{"compound": "B3 BeTe", "system": "pressure: 4 GPa", "method": "PET-OMAD-S (machine-learned potential)", "G_VRH [GPa]": 40.75, "E_VRH [GPa]": 103.3, "elastic stiffness constant C11 [GPa]": 111.3, "elastic stiffness constant C12 [GPa]": 55.65, "elastic stiffness constant C44 [GPa]": 52.59, "Poisson's ratio (Voigt–Reuss–Hill average)": 0.268, "expt.": "BeTe (F-43m): C11 89 GPa (film, Raman frequencies of folded acoustic phonons)"}
{"compound": "TiW2CN2", "space_group": "P-6m2", "method": "SevenNet-0 (machine-learned potential)", "G_VRH [GPa]": 79.85, "E_VRH [GPa]": 223.2, "elastic stiffness constant C11 [GPa]": 444.7, "elastic stiffness constant C12 [GPa]": 301.7, "elastic stiffness constant C13 [GPa]": 280.4, "elastic stiffness constant C33 [GPa]": 713.5}
{"compound": "Ti₂RuAl₅ intermetallic", "space_group": "P4/mmm", "method": "MACE-MPA-0 (machine-learned potential)", "G_VRH [GPa]": 53.57, "E_VRH [GPa]": 141.7, "elastic stiffness constant C11 [GPa]": 174.2, "elastic stiffness constant C12 [GPa]": 130.0, "elastic stiffness constant C13 [GPa]": 100.6, "elastic stiffness constant C33 [GPa]": 190.4}
{"compound": "ZrIr₂Zn intermetallic", "space_group": "Fm3̄m", "method": "PET-OMAD-S (machine-learned potential)", "G_VRH [GPa]": 69.07, "E_VRH [GPa]": 186.9, "elastic stiffness constant C11 [GPa]": 255.0, "elastic stiffness constant C12 [GPa]": 190.4, "elastic stiffness constant C44 [GPa]": 114.2, "Poisson's ratio (Voigt–Reuss–Hill average)": 0.353}
{"compound": "NbZrRuC (niobium zirconium ruthenium carbide)", "space_group": "P6̄m2", "method": "PET-MAD-S 1.6 (machine-learned potential)", "G_VRH [GPa]": 72.46, "E_VRH [GPa]": 194.9, "elastic stiffness constant C11 [GPa]": 351.7, "elastic stiffness constant C12 [GPa]": 108.9, "elastic stiffness constant C13 [GPa]": 146.7, "elastic stiffness constant C33 [GPa]": 389.7}
{"compound": "In₂PN", "space_group": "R3m", "method": "PET-OMAD-S (machine-learned potential)", "G_VRH [GPa]": 33.74, "E_VRH [GPa]": 89.44, "elastic stiffness constant C11 [GPa]": 133.3, "elastic stiffness constant C12 [GPa]": 55.46, "elastic stiffness constant C13 [GPa]": 56.37, "elastic stiffness constant C33 [GPa]": 170.5}
{"compound": "K₄Li₄TeS₃", "space_group": "I4mm", "method": "PET-OMAD-S (machine-learned potential)", "G_VRH [GPa]": 15.77, "E_VRH [GPa]": 39.07, "highest phonon frequency at q = 0 for the cell used in the calculation [cm-1]": 414.6, "energy relative to the composition-weighted average of KLiTe and KLiS in their P4/nmm forms [meV per atom]": 27.42, "Poisson's ratio (Voigt–Reuss–Hill average)": 0.239, "longitudinal sound speed in the polycrystalline material [km/s]": 4.341}
{"compound": "C", "space_group": "Fd3̄m", "system": "pressure: 4 GPa", "method": "PBEsol", "G_VRH [GPa]": 534.2, "E_VRH [GPa]": 1159, "elastic stiffness constant C11 [GPa]": 1089, "elastic stiffness constant C12 [GPa]": 153.3, "elastic stiffness constant C44 [GPa]": 583.6, "expt.": "C (Fd-3m) at ambient pressure: C11 1079 GPa (single crystal, 300 K); C (diamond, Fd-3m) at ambient pressure: shear modulus 535 GPa, Young's modulus 1000 GPa, C12 125 GPa (300 K), C44 576 GPa (300 K)"}
{"compound": "Heusler ScCu₂Al", "method": "PET-OMAD-S (machine-learned potential)", "G_VRH [GPa]": 45.16, "E_VRH [GPa]": 118.8, "elastic stiffness constant C11 [GPa]": 142.0, "elastic stiffness constant C12 [GPa]": 89.67, "elastic stiffness constant C44 [GPa]": 65.07, "Poisson's ratio (Voigt–Reuss–Hill average)": 0.315}
{"compound": "Ruddlesden-Popper Ba₂ZrO₄", "method": "PBEsol", "G_VRH [GPa]": 59.04, "E_VRH [GPa]": 151.9, "elastic stiffness constant C11 [GPa]": 233.6, "elastic stiffness constant C12 [GPa]": 56.60, "elastic stiffness constant C13 [GPa]": 71.30}
{"compound": "YScGaN₃ (yttrium scandium gallium nitride)", "space_group": "P3m1", "method": "PET-MAD-S 1.6 (machine-learned potential)", "G_VRH [GPa]": 83.81, "E_VRH [GPa]": 218.8, "elastic stiffness constant C11 [GPa]": 345.3, "elastic stiffness constant C12 [GPa]": 135.1, "elastic stiffness constant C13 [GPa]": 87.06, "elastic stiffness constant C33 [GPa]": 376.0}
{"compound": "Ga₂AlP₂Sb", "space_group": "I4̄m2", "method": "PET-OMAD-S (machine-learned potential)", "G_VRH [GPa]": 35.64, "E_VRH [GPa]": 90.95, "elastic stiffness constant C11 [GPa]": 121.3, "elastic stiffness constant C12 [GPa]": 30.92, "elastic stiffness constant C13 [GPa]": 51.38, "elastic stiffness constant C33 [GPa]": 99.29}
{"compound": "defect chalcopyrite HgAl₂Se₄", "method": "PBEsol", "G_VRH [GPa]": 20.21, "E_VRH [GPa]": 51.20, "elastic stiffness constant C11 [GPa]": 53.24, "elastic stiffness constant C12 [GPa]": 23.81, "elastic stiffness constant C13 [GPa]": 30.66}
{"compound": "zinc-blende GaAs", "space_group": "F-43m", "method": "PET-OMAD-S (machine-learned potential)", "G_VRH [GPa]": 37.59, "E_VRH [GPa]": 94.23, "elastic stiffness constant C11 [GPa]": 97.14, "elastic stiffness constant C12 [GPa]": 46.94, "elastic stiffness constant C44 [GPa]": 49.27, "Poisson's ratio (Voigt–Reuss–Hill average)": 0.253, "expt.": "shear modulus 46.6 GPa, Young's modulus 120 GPa (zincblende), C11 118.8 GPa (single crystal, 300 K), C12 53.7 GPa (at room temperature, on a single crystal), C44 59.44 GPa (single crystal, 300 K), Poisson's ratio 0.24"}
{"compound": "In₄P₃Bi", "space_group": "I4̄2m", "method": "PET-OMAD-S (machine-learned potential)", "G_VRH [GPa]": 25.05, "E_VRH [GPa]": 64.91, "elastic stiffness constant C11 [GPa]": 74.24, "elastic stiffness constant C12 [GPa]": 42.57, "elastic stiffness constant C13 [GPa]": 41.93, "elastic stiffness constant C33 [GPa]": 74.49}
{"compound": "beta-Mg₂Si", "system": "uniaxial strain ∥ [111]: -1.6%", "method": "PBEsol", "G_VRH [GPa]": 45.00, "E_VRH [GPa]": 107.3, "strain energy [meV per atom]": 1.932, "σ_uniaxial (tensile > 0) [GPa]": -1.795, "Poisson's ratio (Voigt–Reuss–Hill average)": 0.193, "longitudinal sound speed in the polycrystalline material [km/s]": 7.622, "expt.": "unstrained Mg2Si (Fm-3m): shear modulus 47.6 GPa (Voigt average from measured stiffnesses), Young's modulus 117.7 GPa, Poisson's ratio 0.18"}
{"compound": "MgZnSe₂ (magnesium zinc selenide)", "space_group": "P4̄m2", "method": "PBEsol", "G_VRH [GPa]": 19.70, "E_VRH [GPa]": 52.87, "highest phonon frequency at q = 0 for the cell used in the calculation [cm-1]": 303.6, "energy relative to the composition-weighted average of ZnSe and MgSe in their F4̄3m forms [meV per atom]": 16.15, "Poisson's ratio (Voigt–Reuss–Hill average)": 0.342, "longitudinal sound speed in the polycrystalline material [km/s]": 4.394}
{"compound": "Li2O", "space_group": "Fm-3m", "method": "LDA", "G_VRH [GPa]": 79.38, "E_VRH [GPa]": 185.9, "elastic stiffness constant C11 [GPa]": 229.1, "elastic stiffness constant C12 [GPa]": 26.73, "elastic stiffness constant C44 [GPa]": 67.44, "Poisson's ratio (Voigt–Reuss–Hill average)": 0.171, "expt.": "Young's modulus 140 GPa (ceramic), C11 202 GPa (300 K, inelastic neutron scattering), C12 21.5 GPa (300 K, inelastic neutron scattering), C44 59 GPa (300 K, inelastic neutron scattering)"}
{"compound": "cubic perovskite NaZnF₃", "method": "PBEsol", "G_VRH [GPa]": 31.28, "E_VRH [GPa]": 83.24, "elastic stiffness constant C11 [GPa]": 145.1, "elastic stiffness constant C12 [GPa]": 50.17, "elastic stiffness constant C44 [GPa]": 23.52}
{"compound": "Y₃GaN₄ (yttrium gallium nitride)", "space_group": "P4̄m2", "method": "PBEsol", "G_VRH [GPa]": 30.78, "E_VRH [GPa]": 85.30, "elastic stiffness constant C11 [GPa]": 193.7, "elastic stiffness constant C12 [GPa]": 78.71, "elastic stiffness constant C13 [GPa]": 115.3}
{"compound": "AlBAs₂", "space_group": "P4̄m2", "method": "PBEsol", "G_VRH [GPa]": 61.54, "E_VRH [GPa]": 152.1, "elastic stiffness constant C11 [GPa]": 185.6, "elastic stiffness constant C12 [GPa]": 27.69, "elastic stiffness constant C13 [GPa]": 62.77}
{"compound": "TaNb₃P₄ (tantalum niobium phosphide)", "space_group": "C2", "method": "PBE", "G_VRH [GPa]": 114.4, "E_VRH [GPa]": 286.8, "highest phonon frequency at q = 0 for the cell used in the calculation [cm-1]": 399.8, "energy relative to the composition-weighted average of NbP and TaP in their I41md forms [meV per atom]": -1.238, "Poisson's ratio (Voigt–Reuss–Hill average)": 0.253, "longitudinal sound speed in the polycrystalline material [km/s]": 6.752}
{"compound": "alpha-LiAlO2", "space_group": "R-3m", "system": "+1.6% biaxial strain in the (11-20) plane", "method": "PBEsol", "G_VRH [GPa]": 95.81, "E_VRH [GPa]": 231.5, "strain energy [meV per atom]": 4.260, "direction-averaged in-plane stress σip (positive for tension) [GPa]": 5.249, "Poisson's ratio (Voigt–Reuss–Hill average)": 0.208}
{"compound": "TiMo3", "space_group": "Cmmm", "method": "PET-OMAD-S (machine-learned potential)", "G_VRH [GPa]": 67.59, "E_VRH [GPa]": 183.1, "Poisson's ratio (Voigt–Reuss–Hill average)": 0.354, "longitudinal sound speed in the polycrystalline material [km/s]": 5.745, "shear sound speed (polycrystalline) [km/s]": 2.728, "Debye temperature from elastic wave velocities [K]": 367.7}
{"compound": "HfZrN₂ (hafnium zirconium nitride)", "space_group": "P6̄m2", "method": "PET-OMAD-S (machine-learned potential)", "G_VRH [GPa]": 149.3, "E_VRH [GPa]": 369.9, "elastic stiffness constant C11 [GPa]": 444.9, "elastic stiffness constant C12 [GPa]": 148.9, "elastic stiffness constant C13 [GPa]": 119.5, "elastic stiffness constant C33 [GPa]": 458.2}
{"compound": "cubic KTaO₃", "system": "pressure: 2 GPa", "method": "PET-OMAD-S (machine-learned potential)", "G_VRH [GPa]": 122.7, "E_VRH [GPa]": 306.0, "elastic stiffness constant C11 [GPa]": 448.3, "elastic stiffness constant C12 [GPa]": 78.08, "elastic stiffness constant C44 [GPa]": 92.64, "Poisson's ratio (Voigt–Reuss–Hill average)": 0.247, "expt.": "KTaO3 (Pm-3m) at ambient pressure: shear modulus 124 GPa, Young's modulus 316 GPa, C44 109 GPa (at room temperature), Poisson's ratio 0.27; KTaO3 (cubic, Pm-3m) at ambient pressure: C11 431 GPa (single crystal, 298 K), C12 103 GPa (single crystal, 298 K)"}
{"compound": "SrZnSbF", "space_group": "P4/nmm", "method": "PBEsol", "G_VRH [GPa]": 10.48, "E_VRH [GPa]": 29.42, "elastic stiffness constant C11 [GPa]": 100.9, "elastic stiffness constant C12 [GPa]": 32.50, "elastic stiffness constant C13 [GPa]": 34.97, "elastic stiffness constant C33 [GPa]": 61.15}
{"compound": "Pb₂SnS₂Se", "space_group": "I4/mmm", "method": "LDA", "G_VRH [GPa]": 35.00, "E_VRH [GPa]": 88.61, "elastic stiffness constant C11 [GPa]": 109.2, "elastic stiffness constant C12 [GPa]": 65.75, "elastic stiffness constant C13 [GPa]": 14.57, "elastic stiffness constant C33 [GPa]": 159.7}
{"compound": "GaBP₂", "space_group": "P3m1", "system": "-1% biaxial strain parallel to (0001)", "method": "PBEsol", "G_VRH [GPa]": 83.86, "E_VRH [GPa]": 203.8, "elastic stiffness constant C11 [GPa]": 231.6, "elastic stiffness constant C12 [GPa]": 58.69, "elastic stiffness constant C13 [GPa]": 45.08, "elastic stiffness constant C33 [GPa]": 321.0}
{"compound": "rhombohedral GeTe", "system": "+1% biaxial strain parallel to (112̄0)", "method": "PBEsol", "G_VRH [GPa]": 30.86, "E_VRH [GPa]": 73.71, "strain energy [meV per atom]": 1.555, "direction-averaged in-plane stress σip (positive for tension) [GPa]": 0.927, "Poisson's ratio (Voigt–Reuss–Hill average)": 0.194, "expt.": "unstrained GeTe (R3m): shear modulus 20 GPa (resonant ultrasound spectroscopy at room temperature), Young's modulus 50.9 GPa (resonant ultrasound spectroscopy at room temperature), Poisson's ratio 0.27 (resonant ultrasound spectroscopy at room temperature)"}
{"compound": "AlB₃N₄", "space_group": "P4̄m2", "system": "-0.75% biaxial strain parallel to (100)", "method": "PBEsol", "G_VRH [GPa]": 253.0, "E_VRH [GPa]": 606.9, "strain energy [meV per atom]": 2.105, "direction-averaged in-plane stress σip (positive for tension) [GPa]": -6.436, "Poisson's ratio (Voigt–Reuss–Hill average)": 0.200}
{"compound": "delafossite CuAlO₂", "space_group": "R3̄m", "method": "PBEsol", "G_VRH [GPa]": 82.58, "E_VRH [GPa]": 215.2, "elastic stiffness constant C11 [GPa]": 301.6, "elastic stiffness constant C12 [GPa]": 77.06, "elastic stiffness constant C13 [GPa]": 94.54, "elastic stiffness constant C33 [GPa]": 580.8}